{"compound": "cubic Sr2ScPO6", "space_group": "Fm-3m", "method": "GGA-PBEsol", "Debye characteristic temperature from elastic data [K]": 709.7}
{"compound": "trigonal MnSb2O6", "space_group": "P-31m", "method": "r²SCAN", "cell volume per atom [Å³ per atom]": 12.1, "measured": "volume = 12.16 Å³/atom (298 K, diffraction)"}
{"compound": "Sc2O2Se", "space_group": "P-3m1", "method": "rVV10", "reciprocal of the direction-averaged inverse hole effective mass [m0]": 0.490, "G_Hill [GPa]": 68.32, "aggregate Young's modulus Y (VRH) [GPa]": 173.9, "C11 [GPa]": 209.0, "C12 [GPa]": 88.51}
{"compound": "tetragonal NaLiGa2S4", "space_group": "I-4", "method": "r²SCAN", "cell volume per atom [Å³ per atom]": 21.6}
{"compound": "MoPt2Zn", "space_group": "P4/mmm", "method": "PET-OMat-S (machine-learned potential)", "lowest optical phonon frequency at Γ (imaginary shown as negative) [cm-1]": 88.01}
{"compound": "orthorhombic Sc2Al3AgSe8", "space_group": "Imm2", "method": "HSE", "formation energy [eV atom⁻¹]": -1.21}
{"compound": "rhombohedral La2TeS", "space_group": "R-3m", "method": "SevenNet-l3i5 (machine-learned potential)", "remark": "without LO-TO splitting", "ω_max(Γ) [cm-1]": 234}
{"compound": "rhombohedral AuAlS2", "space_group": "R-3m", "method": "AK13", "calculated Eg [eV]": 2.80}
{"compound": "Ba2Rh", "space_group": "Fm-3m", "method": "HSE", "remark": "without LO-TO splitting", "ω_max(Γ) [cm-1]": 83}
{"compound": "tetragonal TiNbMoGe", "space_group": "P4mm", "method": "AM05", "average DOS within approximately ±0.2 eV of the Fermi level [states/eV per atom]": 0.708, "avg. Fermi velocity vF [10⁵ m/s]": 3.495}
{"compound": "trigonal Cu2HfAs2", "space_group": "P-3m1", "method": "MACE-MPA-0 (machine-learned potential)", "formation energy [eV atom⁻¹]": -0.40}
{"compound": "triclinic Zn2SnSiSbP3", "space_group": "P1", "method": "GGA-PBEsol", "remark": "without LO-TO splitting", "ω_max(Γ) [cm-1]": 446}
{"compound": "AuAg4", "space_group": "I4/m", "system": "at 2.5 GPa", "method": "PET-OMat-S (machine-learned potential)", "remark": "without LO-TO splitting", "ω_max(Γ) [cm-1]": 149}
{"compound": "InSe", "space_group": "C2/m", "system": "-1.5% biaxial strain in the (100) plane", "method": "HSE06+D3", "cell volume per atom [Å³ per atom]": 27.5}
{"compound": "Zr4PtCu", "space_group": "P4/mmm", "method": "MACE-MPA-0 (machine-learned potential)", "cell volume per atom [Å³ per atom]": 19.8}
{"compound": "tetragonal Sb3S2", "space_group": "I4/mmm", "method": "r2SCAN+rVV10", "crystal density [g cm⁻³]": 5.811, "nearest-neighbor distance averaged over all atoms [Å]": 2.888, "lattice parameter along the a axis [Å]": 3.498, "c-axis length [Å]": 20.05, "average distance from the Sb site to the atoms in its nearest-neighbour shell [Å]": 3.268}